Simulation summary

wurtzite MgTe (space group P63mc) (-1.2% biaxial strain in the (0001) plane) was studied in PBE, where its volume equals 33.9 Å³/atom. When unstrained MgTe (P63mc) is measured, the volume is 33.00 Å³/atom (diffraction).